Computed values

At the PBE+rVV10L level, Y6ScInN8 [P2/m] (+0.5% biaxial strain in the (001) plane) shows a hole eff. mass (directional harmonic avg.) of 0.433 m_e.
At the PBE level, HfZrSnO6 [P3m1] (pressurized to 15 GPa) shows a hole eff. mass (directional harmonic avg.) of 0.971 m_e.
According to PET-OMat-S (machine-learned potential), Hg3Sn2Se2Te3 [I4mm] (pressurized to 2 GPa) has a V/N of 27.8 Å^3/atom.
At the PET-OMAD-S (machine-learned potential) level, MgAgCdSn [F-43m] shows a V/N of 20.9 Å^3/atom.
According to rigid-ion Morse (force field), ordered Ge0.25Si0.75O2 [Pmmm] ([001]–[100] shear strain: +0.75%) has a minimum optical phonon frequency ω_min at the Γ point (imaginary modes negative) of 160.0 1/cm.
At the PBEsol level, BaSrHf2O6 [P4/mmm] (+1.6% biaxial strain in the (110) plane, other dimensions held) shows a calculated bandgap of 3.49 eV.
According to r2SCAN+D3(BJ), monoclinic sodium hydroxide [P21/m] has a calculated bandgap of 3.45 eV.
Experimentally, Cs2PtC2 (P-3m1) has a volume of 28.71 Å³/atom (diffraction). At the r2SCAN level, Cs2PtC2 [P-3m1] shows a V/N of 29.3 Å^3/atom.
At the PW91 level, ScGaAl2N4 [Pm] ([001]–[010] shear strain: +1.8%) (remark: doubtful) shows a hole eff. mass (directional harmonic avg.) of 1.642 m_e.
According to PBE, tungsten(VI) oxide [Cmcm] ((010) biaxial strain, ε = +2.4%) (remark: doubtful) has a hole eff. mass (directional harmonic avg.) of 1.753 m_e and a strain-induced change in total energy of 15.80 meV per atom.
According to PBE, RuCoNiSi6 [P3m1] has an average DOS within approximately ±0.2 eV of the Fermi level of 0.346 states/eV per atom.
According to PET-OMAD-S (machine-learned potential), ordered CoGe0.25Si0.75 [R3] (pressurized to 3 GPa) has a minimum optical phonon frequency ω_min at the Γ point (imaginary modes negative) of 179.2 1/cm.